Computed values

We ran HSE06 hybrid DFT on the neutral O interstitial in Pb₆Cd₂SeTe₇ (#6) (32-atom cell, from the pure elements) (remark: doubtful: it includes the strain energy of another functional's geometry) and found that its formation energy is -0.40 eV. When a thin film exposing the (010) face of TiTaO₄ (about 11 Å thick (on the ordered crystal's own axes)) is calculated with HSE06 hybrid DFT (remark: doubtful), the electron affinity is 3.53 eV. We ran r2SCAN meta-GGA on substitutional P on the N site (site 4 of 4) in VW₄CN₄ (#156) (1 in 16) and found that its density of states within about 0.4 eV of the Fermi level is 0.355 states/eV per atom. We ran GGA-PBEsol on the (11-20) surface of Cd4ZnSeTe4 (R3m) (6.7 Å film) and found that its electron affinity is 3.83 eV. We ran MACE-MPA-0 (machine-learned potential) on ScNbFeSiGe (Cm) and found that its transverse speed of sound in a polycrystal is 3.343 km/s and its elastic Debye temperature is 443.2 K. We ran r2SCAN meta-GGA on MgZrRh (P4/nmm) and found that its lattice constant a is 3.275 Å, its lattice constant c is 10.18 Å, its density is 6.645 g/cm³, its mean distance to the nearest neighbour is 2.767 Å and its shortest distance between two atoms is 2.751 Å. We ran PET-OMat-S (machine-learned potential) on a neutral Pt vacancy (next to 3 Sm and 6 Sn) in SmPtSn (#189) (27-atom cell, from the pure elements) and found that its formation energy is 2.37 eV. When Sc₄Ir₂Rh (#166) is calculated with r2SCAN meta-GGA, the formation energy is -1.02 eV per atom. When the (110) surface of Mg2PdAu8 (C2/m) (3.9 Å film) is calculated with HSE06 hybrid DFT, the theoretical band gap is 0.00 eV. We ran r2SCAN+rVV10 on PdRhAg (#10) and found that its theoretical band gap is 0.00 eV. We ran r2SCAN meta-GGA on MgCd₆Se₆Te (#160) and found that its lattice constant a is 4.368 Å and its lattice constant c is 74.83 Å. We ran HSE06 hybrid DFT on a neutral Se vacancy (next to 2 Ag and 1 Se) in CsAgSe₄ (#19) (24-atom cell) and found that its theoretical widest gap near the Fermi level is 1.891 eV and its theoretical gap between filled and empty levels is 1.891 eV. As measured, undoped CsAgSe4 (P212121) has a band gap of 1.63 eV (optical diffuse reflectance).